compound, symmetry, system, functional, theoretical electronic band gap [eV], experimental value
Zr2NbVO8F2, Cm, -, hybrid DFT (HSE06), 4.63, -
HfCoGe, "Pnma, No. 62", -, N12, 0.00, -
Nb₄Ag, "I4/m, No. 87", same cell size and shape as Mo₄Ag, rev-vdW-DF2, 0.00, -
IrPd₃, "Pm3̄m, No. 221", -, HSE12, 0.00, -
IrSnSe₄, "P2/m, No. 10", -, LDA (VWN), 0.00, -
ordered Ga₀.₂Al₀.₈P₀.₄As₀.₆, "R3m, No. 160", "[112̄0], [0001] shear strain component = +3.6%", PBEsol+D3, 1.05, -
ZnTiF6, Fm-3m, -, AM05, 4.76, -
Ni₅GaAs, "P4/mmm, No. 123", same cell size and shape as Ni₅MgAs, hybrid DFT (HSE06), 0.00, -
Cd₃Zn₃Se₅Te, "P3m1, No. 156", "under biaxial strain of +1.6% in the (0001) plane, other dimensions fixed", hybrid DFT (HSE06), 1.30, -
AlB2-type NbB2, P6/mmm, +3% shear strain between [11-20] and [0001], PBEsol+DMFT, 0.00, "unstrained NbB2 (AlB2 type, P6/mmm): band gap = 0 eV (a metal, no gap)"
Nb3Mo13, Amm2, -2.4% biaxial strain in the (001) plane, hybrid DFT (HSE06), 0.00, -
C₁₀H₂CuF₁₂O₄, "P1̄, No. 2", at 3 GPa, DD-r2SCANH, 5.58, -
PbGe₂Si₅, "Pmm2, No. 25", -, WC, 0.00, -
CrMo₃, "Fm3̄m, No. 225", at 5 GPa, hybrid DFT (HSE06), 0.00, -
ordered WS₀.₅Se₁.₅, "P3m1, No. 156", -, DFT (LDA), 0.77, -
Mo₃Se₄Te₂, "P3m1, No. 156", at 3 GPa, HSE06+D3, 0.84, -
C₁₄H₁₆Cu₂N₈S₄, "P1̄, No. 2", at 1 GPa, MN15, 3.43, -
Ba₃AlO₄F, "I4/mcm, No. 140", -, DFT (r2SCAN), 4.48, -
RbVBr₃, "P6₃/mmc, No. 194", -, rSCAN, 1.71, -
CaO, -, -, hybrid DFT (HSE06), 5.32, optical gap = 6.9 eV (at an unstated temperature)
C12H10Cl2ZnN2O4, P-1, "+3% uniaxial strain along [100], other dimensions held", DD-PBE0, 5.43, -
C6H8B2Te4, P-1, -, r2SCAN+D3(BJ), 1.68, -
K₄Na₂SbBi, "P6̄m2, No. 187", uniaxial [11̄00] strain of -3.6%, evGW0@r2SCAN, 0.83, -
P₄SeO₇, "P1̄, No. 2", -, HSE06+D3(BJ), 4.49, -
Ag₃Rh₃Ir₆Al₄, "Cm, No. 8", at 6 GPa, DFT (PBEsol), 0.00, -
CClF3, Cmc21, at 3 GPa, r2SCAN+D3(BJ), 7.20, -
Al₄B₃P₃As₄, "R3m, No. 160", "+1.5% strain along the [0001] axis, no transverse cell relaxation", hybrid DFT (HSE06), 1.15, -
TaVCo, "P4/nbm, No. 125", -, DFT (r2SCAN), 0.00, -
Ta2CoB2, Immm, -, DFT (r2SCAN), 0.00, -
MoPd3Si5, P3m1, on the lattice of MoNi3Si5, hybrid DFT (HSE06), 0.00, -
C3H6N8O, P21/c, at 1 GPa, HSE06+D3(BJ), 4.31, -
Sc5NiAg4, P4/mmm, -, optB86b-vdW, 0.00, -